Computed values

Q: What does HSE06 hybrid DFT give for Mg2Zn4Se4TeS (Cm, monoclinic)?
A: The volume is 24 Å³/atom.

Task: estimate the r2SCAN meta-GGA result for CoNi2Cu2 (I4mm, tetragonal).
Answer: volume 11 Å³/atom

Q: What does MACE-MPA-0 (machine-learned potential) give for WCr4 (I4/m, tetragonal)?
A: The volume is 13 Å³/atom.

Q: What does BEEF-vdW give for Ca2Cu4GeAs3 (P-4m2, tetragonal)?
A: The volume is 18 Å³/atom.

Task: estimate the r²SCAN+rVV10 result for PtAl3 (Pnma, orthorhombic).
Answer: volume 16 Å³/atom

Q: What does DFT (PBEsol) give for BaPtMnGa (Cm, monoclinic)?
A: The volume is 24 Å³/atom.

Q: What does DFT (PBEsol) give for Zr2NbSb (P4/mmm, tetragonal)?
A: The volume is 20 Å³/atom.

Q: What does r2SCAN meta-GGA give for Au6In3Sb2 (P2_1/c, monoclinic)?
A: The volume is 22 Å³/atom.

Task: estimate the PET-OMat-S (machine-learned potential) result for MnNi4Ge (C2/m, monoclinic).
Answer: volume 11 Å³/atom

Q: What does r2SCAN meta-GGA give for Zr2Sn (Pnma, orthorhombic)?
A: The volume is 22 Å³/atom.

Q: What does PET-MAD-S 1.6 (machine-learned potential) give for ordered TlBr0.8I0.2 (I4/mmm, tetragonal)?
A: The volume is 39 Å³/atom.

Task: estimate the r2SCAN meta-GGA result for ordered Mg0.25Cd0.125Hg0.625S (I-42m, tetragonal) (remark: doubtful: two programs disagree under PBEsol).
Answer: volume 25 Å³/atom

Task: estimate the DFT (PBEsol) result for MgCd3Zn2Te2Se4 (Cm, monoclinic).
Answer: volume 28 Å³/atom

Q: What does DFT-LDA give for Al2BP3 (Imm2, orthorhombic)?
A: The volume is 17 Å³/atom.

Q: What does SevenNet-0+D3(BJ) (machine-learned potential) give for ZnSiO3 (Amm2, orthorhombic)?
A: The volume is 13 Å³/atom.
Measurements on ZnSiO3 (C2/c) find a volume of 11.05 Å³/atom (diffraction).

Q: What does r2SCAN meta-GGA give for MgZrN2 (R-3m)?
A: The volume is 11 Å³/atom.